DFT results

We ran r2SCAN+U on AlBCoO$_{4}$ (Imma) and found that its volume per atom is 8 Å³ per atom.
Experiment gives FeO (R-3m) a volume of 10.05 Å³/atom (10 K, diffraction). We ran r2SCAN+U on FeO (P4$_{2}$/mmc) and found that its volume per atom is 12 Å³ per atom.
As measured, CaHfO3 (Pnma) has a formation enthalpy of -425.1 kcal/mol (298 K). When orthorhombic CaHfO3 (Pnma) is calculated with r2SCAN, the E$_{form}$ is -3.7 eV per atom.
When Se$_{4}$SnTl$_{2}$Zn (I-42m) is calculated with HSE06 with spin-orbit coupling, the difference between the direct and fundamental band gaps (HSE06+SOC) is 0.00 eV and the decrease in the HSE06 bandgap on including SOC is 0.20 eV.